{"formula": "CeIrGe3 (cerium iridium germanide)", "sg": "I4mm, tetragonal", "xc": "PBEsol+SOC", "theoretical energy band gap [eV]": 0.00, "expt.": "band gap = 0 eV (a metal, no gap)"}
{"formula": "Fe4Al3Si (iron aluminum silicide)", "sg": "P4/mmm, tetragonal", "case": "(110) facet, thickness t = 4.0 Å", "xc": "PBEsol+DMFT", "theoretical energy band gap [eV]": 0.00}
{"formula": "Ga2AlAs3 (gallium aluminum arsenide)", "sg": "P31m, trigonal", "case": "(10-10) facet, thickness t = 6.0 Å", "xc": "DFT-LDA", "theoretical energy band gap [eV]": 0.86}
{"formula": "CsPbIBr2", "sg": "Pmn21, orthorhombic", "xc": "HSE", "theoretical energy band gap [eV]": 3.57}